Calculated properties

| Crystal | Space group | System | Functional | Theoretical bandgap [eV] | lab value |
|---|---|---|---|---|---|
| ordered BaSi1.5Ge0.5 | C222 | - | PBEsol | 0.0 | - |
| ordered In0.5Al0.5Sb | P-4m2 | -1.5% biaxial strain in the (001) plane | GW (G₀W₀@PBE) | 1.1 | - |
| 6H-zinc monosulfide | - | started as P63mc (form 2) | HSE06 | 3.4 | band gap = 3.84 eV (6H) |
| CsCl-type rubidium bromide | Pm-3m | +2.25% uniaxial strain along [110] | GW (G₀W₀@PBE) | 6.4 | unstrained RbBr (rock salt, Fm-3m): band gap = 7.2 eV (mostly low-temperature values) |
| cubic indium mononitride | - | - | PBE0 | 1.0 | band gap = 0.61 eV (zincblende, direct) |
| Ba2AlTaO6 (barium aluminum tantalate) | P4/mmm | - | revPBE | 1.1 | - |
| HfNi2Si2 | I4/mmm | +2% biaxial strain in the (100) plane | PBEsol | 0.0 | - |
| alpha-disodium disulfide | - | at 1 GPa | GLLB-SC | 2.1 | - |
| 2H-metallic silver | - | -2% biaxial strain in the (0001) plane | r2SCAN | 0.0 | unstrained Ag (phase not stated): band gap = 0 eV (a metal, no gap) |
| GaAlO3 | R-3 | -1.2% uniaxial strain along [0001] | HSE06@PBE | 5.5 | GaAlO3 (alloy, R-3c): band gap = 6.45 eV (film, XPS energy-loss onset) |
| ordered BaZr0.5Ti0.5O3 | P4/mmm | - | PBE | 1.9 | BaZr0.5Ti0.5O3 (alloy, Pm-3m): band gap = 3.3 eV (diffuse reflectance) |
| ordered W0.5Mo0.5SeTe | P3m1 | +4.5% shear strain between [11-20] and [0001] | HSE06@PBE | 1.0 | - |
| ZrMoS4 | P-6m2 | - | LDA (VWN) | 0.0 | - |
| ordered RbO3I0.5Br0.5 | Cm | - | GW (G₀W₀@PBE) | 4.8 | - |
| Ni3Pb2S2 | R-3m | -2% biaxial strain in the (0001) plane | TPSS | 0.0 | - |
| ScZrTaV | Pmm2 | - | PW91 | 0.0 | - |